crystal	space group	system	theory	remark	result	experimental value
rock-salt LaSb	-	-	PBE0	-	length of lattice vector a 6.537 Å	a = 6.488 Å (NaCl type)
perovskite ZrBaS<sub>3</sub>	-	-	revPBE	-	mean atomic volume 25.8 Å³ per atom	-
cubic BaF<sub>2</sub>	Fm-3m	-	BLYP	-	orientation-averaged shear modulus G 23.3 GPa; isotropic Young's modulus 60.7 GPa; orientation-averaged Poisson's ratio 0.301; elastic constant C<sub>11</sub> 83.9 GPa; elastic constant C<sub>12</sub> 34.4 GPa; elastic constant C<sub>13</sub> 34.4 GPa	shear modulus 25.5 GPa (298 K, Hill average of single-crystal elastic constants, ultrasonic), Young's modulus 65 GPa, Poisson's ratio 0.31 (cubic, 293 K, polycrystal average from single-crystal data), C11 90.7 GPa (frankdicksonite, single crystal, 298 K), C12 41 GPa (293 K)
iron phosphide (Fe<sub>2</sub>P)	P-62m	-	PBE+U	in its own antiferromagnetic order	net spin moment 0.00 μB per atom	saturation moment per atom 0.98 μB (single crystal, 4.2 K, magnetization along the principal axes)
BaV<sub>2</sub>O<sub>6</sub>·H<sub>2</sub>O	P2<sub>1</sub>2<sub>1</sub>2<sub>1</sub>	-	r²SCAN	-	elastic constant C<sub>33</sub> 32.7 GPa; elastic constant C<sub>44</sub> 15.3 GPa; elastic constant C<sub>66</sub> 27.1 GPa	-
herzenbergite (SnS)	-	-	PBE	-	mean atomic volume 25.6 Å³ per atom	volume 24.31 Å³/atom (diffraction)
1T-PtS<sub>2</sub>	-	-	RPBE	it relaxed far from the starting structure; the highest polar mode's	ω<sub>TO</sub>(Γ) 313 cm-1	-
La4FeSb2S10	Pbcm	-	RPBE	-	calculated energy band gap 0.05 eV	La4FeSb2S10 (phase not stated): optical gap 1.0 eV
spinel Cr<sub>2</sub>FeO<sub>4</sub>	-	-	HSE06	-	calculated energy band gap 3.11 eV	Cr2FeO4 (Fddd): band gap 2.5 eV (single crystal, 10 K, optical conductivity onset from reflectivity)
AlV<sub>2</sub>C MAX phase	-	-	HSE06+D3	without LO-TO splitting	highest optical phonon frequency at Γ 753 cm-1	-
MgS	F-43m	-	r²SCAN0	-	heat of formation -1.71 eV atom⁻¹	MgS (niningerite, Fm-3m): formation enthalpy -348 kJ/mol, or -1.8 eV/atom (298.15 K)
Na2SO3	P-3	-	vdW-DF3-opt2	-	length of lattice vector a 5.463 Å; lattice parameter c 6.057 Å	a = 5.441, c = 6.133 Å
Fe-Al compound FeAl	Pm-3m	-	PET-OMat (a learned potential that was trained on PBE), at its own relaxed structure and not DFT's	-	heat of formation -0.33 eV atom⁻¹	formation enthalpy -50 kJ/mol, or -0.26 eV/atom (B2)
platinum sulfide (PtS)	P4<sub>2</sub>/mmc	structure relaxed at the r²SCAN level	LAK	-	calculated minimum vertical gap between the valence and conduction bands 0.98 eV	band gap 0.64 eV (thermal gap)
argyrodite-type Ag<sub>7</sub>AsS<sub>6</sub>	-	-	r²SCANh	-	calculated energy band gap 1.49 eV	-
L12 Pd<sub>3</sub>La	Pm-3m	-	PBEsol	-	length of lattice vector a 4.150 Å	a = 4.225 Å (diffraction)
lutetium nickel carbide (LuNiC<sub>2</sub>)	Amm2	-	HSE06+D3	-	characteristic Debye temperature Θ 532 K	LuNiC2 (monoclinic CDW superstructure, Cm): Debye temperature 500 K (single crystal, calorimetric, low temperature specific heat)
Li2In2GeS6	Cc	on the r2SCAN structure	G0W0 from r²SCAN, plus r²SCAN's shift by spin-orbit coupling	-	calculated minimum vertical gap between the valence and conduction bands 3.77 eV	band gap 3.45 eV
CeRu4Sb12	Im-3	-	PBEsol	in its own antiferromagnetic order	net spin moment 0.00 μB per atom	-
Re-Al compound Re<sub>2</sub>Al	I4/mmm	-	vdW-DF-cx	-	heat of formation -0.24 eV atom⁻¹	-
Sn<sub>2</sub>ZnSr<sub>2</sub>OS<sub>6</sub>	P-42<sub>1</sub>m	-	HSE06	-	calculated energy band gap 3.22 eV	band gap 3.52 eV
Rb<sub>2</sub>TeI<sub>6</sub>	Fm-3m	-	vdW-DF3-opt2	-	length of lattice vector a 11.526 Å	-
spinel Fe<sub>2</sub>MnO<sub>4</sub>	Fd-3m	-	HSE06	-	calculated energy band gap 1.64 eV	Fe2MnO4 (Fd-3m): band gap 1.5 eV (nanostructure, 6 nm, diffuse reflectance)
strontium chromium oxide (Sr<sub>3</sub>Cr<sub>2</sub>O<sub>8</sub>)	R-3m	-	B3LYP	-	Cr spin moment 0.74 μB	-
AgVO<sub>8</sub>I<sub>2</sub>	Pccn	-	r²SCAN+D3	-	heat of formation -0.94 eV atom⁻¹	-
C15 Co<sub>2</sub>Ta	-	-	r²SCANh	-	heat of formation -0.04 eV atom⁻¹	-
potassium niobium oxide (KNb<sub>3</sub>O<sub>8</sub>)	Cmcm	structure relaxed at the r²SCAN level	G0W0 from r²SCAN, plus r²SCAN's shift by spin-orbit coupling	-	calculated energy band gap 4.59 eV	band gap 3.7 eV (powder)
sodium iodide (NaI)	Fm-3m	-	r²SCAN+D4	-	calculated minimum vertical gap between the valence and conduction bands 4.49 eV	band gap 5.8 eV
hexagonal AlCe<sub>3</sub>	-	-	r²SCAN0	-	Ce spin moment 1.24 μB	-
C15 Ir<sub>2</sub>Sc	Fd-3m	structure relaxed at the r²SCAN level	RPA	-	crystal cohesive energy 6.87 eV atom⁻¹	-
scacchite (MnCl<sub>2</sub>)	R-3m	-	r²SCANh	-	heat of formation -1.73 eV atom⁻¹	formation enthalpy -112 kcal/mol
zinc oxide (ZnO)	-	-	PBE0	-	bulk modulus 146 GPa	bulk modulus 139 GPa (wurtzite)